T′-Pr₂CuO₄ (space group I4/mmm), +1.6% equibiaxial strain in (001); r2SCAN meta-GGA; N(E) within ~0.2 eV of E_F: 0.456 states/eV per atom; DOS spin polarization near E_F: 82.99 %; largest on-site spin moment: 1.714 μ_B; vs measured: unstrained Pr2CuO4 (I4/mmm): ordered moment = 0.45 μB (single crystal, for Cu, 20 K, single-crystal neutron diffraction)
CaMnBi₂ (space group P4/nmm), (110) biaxial strain, ε_∥ = -3%, ε_⊥ = 0; DFT (PBEsol); N(E) within ~0.2 eV of E_F: 0.389 states/eV per atom; largest on-site spin moment: 3.523 μ_B; ΔE vs. the undeformed cell: 17.93 meV/atom; average in-plane stress (tensile positive): -3.710 GPa; vs measured: CaMnBi2 (P4/nmm): ordered moment = 3.73 μB (for Mn, at 10 K, by neutron diffraction, on a powder)
TlPb₃ (space group Fm3̄m); DFT (PBE); N(E) within ~0.2 eV of E_F: 0.615 states/eV per atom
TaNbCN (space group P3m1); WC; N(E) within ~0.2 eV of E_F: 0.519 states/eV per atom; average Fermi velocity: 3.670 10⁵ m/s
AgCu4Al5 (space group C2/m), +3.6% uniaxial strain along [010]; DFT (PBEsol); N(E) within ~0.2 eV of E_F: 0.220 states/eV per atom
NiAs-type PtSn; DFT (PBEsol); N(E) within ~0.2 eV of E_F: 0.367 states/eV per atom; average Fermi velocity: 9.878 10⁵ m/s
TaNb₂C₃ (space group P6̄m2), using the TaNb₂N₃ cell parameters; DFT-LDA; N(E) within ~0.2 eV of E_F: 0.746 states/eV per atom
HfZrNbS₆ (space group P3m1); PBE+D3(BJ); N(E) within ~0.2 eV of E_F: 0.298 states/eV per atom